Calculated properties

DFT (PBE) predicts that hexagonal LiCrS2 in P63mc, #186 has a volume of 16 Å³/atom. In experiments on LiCrS2 (P-3m1), the volume is 15.57 Å³/atom (diffraction). r2SCAN meta-GGA predicts that orthorhombic V2BeH6 in Immm, #71 has a volume of 6 Å³/atom. r2SCAN+rVV10 gives tetragonal AuAlO2 in I41/a, #88 a volume of 13 Å³/atom. r2SCAN meta-GGA predicts that orthorhombic HoAsSe in Pnma, #62 has a volume of 22 Å³/atom. DFT (PBEsol) gives triclinic Li2TiSiO5 in P-1, #2 a volume of 10 Å³/atom. r2SCAN+rVV10 gives monoclinic Li2TcBr6 in C2/m, #12 a volume of 26 Å³/atom. r2SCAN+rVV10 predicts that orthorhombic ordered Cs0.75Rb0.25Te in Pmc21, #26 has a volume of 43 Å³/atom. r2SCAN meta-GGA predicts that BaIrAsH in P4/nmm has a volume of 20 Å³/atom. r2SCAN meta-GGA gives hexagonal LaZrSbO6 in P6322, #182 a volume of 15 Å³/atom. r2SCAN meta-GGA gives alpha-HgS in P3121 a volume of 25 Å³/atom. Experiment gives it a volume of 23.55 Å³/atom (diffraction). r2SCAN meta-GGA predicts that rhombohedral ZrSnCl6 in R-3, #148 has a volume of 28 Å³/atom. r2SCAN+U gives MnPdF6 in Fm-3m a volume of 15 Å³/atom. r2SCAN+rVV10 gives rhombohedral NbVF6 in R-3, #148 a volume of 13 Å³/atom. r2SCAN meta-GGA predicts that Pd2GaSn in P21/m has a volume of 18 Å³/atom. r2SCAN meta-GGA gives orthorhombic KAsO3 in P212121, #19 a volume of 18 Å³/atom. As measured, KAsO3 (P21/c) has a volume of 17.18 Å³/atom (100 K, diffraction). DFT (PBE) gives orthorhombic Ca2CuSi3 in Pmma, #51 a volume of 20 Å³/atom. r2SCAN meta-GGA gives orthorhombic ZrTaOs2Si2 in Pmn21, #31 a volume of 15 Å³/atom. r2SCAN meta-GGA predicts that hexagonal LuRu3SiB in P6/mmm, #191 has a volume of 14 Å³/atom. r2SCAN meta-GGA predicts that orthorhombic Sr2Ta2O7 in Cmc21, #36 has a volume of 14 Å³/atom. As measured, it has a volume of 13.84 Å³/atom (diffraction). PBE0 predicts that triclinic KMg(CO3)(HCO3)·H2O in P1, #1 has a volume of 10 Å³/atom. r2SCAN meta-GGA gives Zr4AlAs in I4mm a volume of 20 Å³/atom. r2SCAN meta-GGA predicts that Fe8Co2Be5Si5 in I4/m has a volume of 10 Å³/atom. r2SCAN meta-GGA gives rhombohedral AgFe2O4 in R3m, #160 a volume of 12 Å³/atom. r2SCAN meta-GGA gives rhombohedral Cs3AgTe2 in R-3c, #167 a volume of 54 Å³/atom. r2SCAN meta-GGA gives Nb2NiOs5 in Pmmn a volume of 14 Å³/atom. r2SCAN+rVV10 predicts that orthorhombic KFeBr3 in Pnma, #62 has a volume of 27 Å³/atom. r2SCAN+rVV10 gives hexagonal CuTaW2S6 in P63/mcm, #193 a volume of 17 Å³/atom. r2SCAN meta-GGA predicts that triclinic LiCuFe2S4 in P-1, #2 has a volume of 19 Å³/atom. r2SCAN+rVV10 predicts that cubic Rb2ThBr6 in Fm-3m, #225 has a volume of 37 Å³/atom. r2SCAN+U predicts that rhombohedral CoSbF6 in R-3, #148 has a volume of 14 Å³/atom. r2SCAN meta-GGA gives Ti4Ni2As3 in Amm2 a volume of 14 Å³/atom. DFT (PBE) gives rhombohedral YCuS2 in R-3m, #166 a volume of 26 Å³/atom. In the lab, YCuS2 (Pnma) shows a volume of 21.06 Å³/atom (diffraction).